Simulation summary

Formula  Space group  System  Functional  Remark  Result  experiment
Na2Sb2Se3S  Pm, monoclinic  -  PBEsol+D3  -  calculated band gap 0.73 eV  -
MnSn4Te5  I4  neutral Te vacancy (next to 1 Mn and 5 Sn), 30-atom cell  HSE06  not the ground state; doubtful: the moment doesn't fit the electron count, so bands are partly filled on this k-mesh  calculated gap between filled and empty levels 0.000 eV; net spin moment of the cell 13.75 μB; largest spin moment on one atom 4.622 μB  -
Ti-Fe compound Ti2Fe  I4/mmm, tetragonal  (110) facet, 8.3 Å slab  GGA-PBEsol  -  surface energy 2.11 J/m²  -
bridgmanite (magnesium metasilicate)  Pnma, orthorhombic  arsenic substituting for oxygen (4-fold site), 1/24 substitution  MACE-MPA-0 (machine-learned potential)  -  substitution energy 10.84 eV  -
LaSeO3F  P2_1/m, monoclinic  -  TASK  -  electron effective mass 3.78 electron masses  -
LiFeSnPbO6  R3, rhombohedral  -  r²SCAN  doubtful: the run may have ended in a false, metastable or unconverged electronic or spin state  magnetic moment 0.13 μB per atom  -
Pb2SeTe(110) slab  I4_1/amd, tetragonal  8.9 Å slab  GGA-PBEsol  -  calculated band gap 0.86 eV  bulk PbSe0.5Te0.5 (alloy, Fm-3m): band gap 0.3 eV (300 K, optical gap)
NbSe2IBr  P-1  sheet, 2 layers  HSE12s  doubtful  hole mass (harmonic mean over directions) 1.451 m_e  -
ilmenite-type ZnSiO3  R-3  Fe substituting for Zn, 1 in 8  r²SCAN  -  net spin moment of the cell 4 μB; largest spin moment on one atom 3.491 μB  -
cesium chromium mercury bromide (Cs2CrHg2Br4)  I4/mmm, tetragonal  -  HSE06  -  calculated widest gap near the Fermi level 2.391 eV; calculated gap between filled and empty levels 2.391 eV; largest spin moment on one atom 3.674 μB  -
chromium indium sulfide (Cr2InS4)  I4_1/amd, tetragonal  -  GGA-PBEsol  -  lattice constant a 7.221 Å; lattice constant c 10.21 Å  -
NaFeSe2O8  C2/m, monoclinic  hydrogen substituting for oxygen (site 3 of 3), 1/24 substitution  HLE16  -  net spin moment of the cell 14 μB; largest spin moment on one atom 3.958 μB  -